Compound; Symmetry; System; Functional; Result; experiment
tetragonal InSc2YN4; P4mm, No. 99; -; PBEsol; CBM effective mass 0.24 m₀; -
cubic SnPtMg; F-43m, No. 216; -; PBEsol; frequency of the lowest Γ-point optical mode (negative values denote imaginary frequencies) 145.8 1/cm; -
orthorhombic Ca3SeC3; Cmmm, No. 65; +1% [010] uniaxial strain; PBEsol; frequency of the lowest Γ-point optical mode (negative values denote imaginary frequencies) 48.08 1/cm; -
orthorhombic Al2GaN3; Imm2, No. 44; under 9 GPa; HSE06+BSE; real part of the complex refractive index at 589 nm with excitonic effects 2.271; Al2GaN3 (alloy, P63mc): refractive index = 2.176 (film, in the basal plane, prism coupling at 632.8 nm)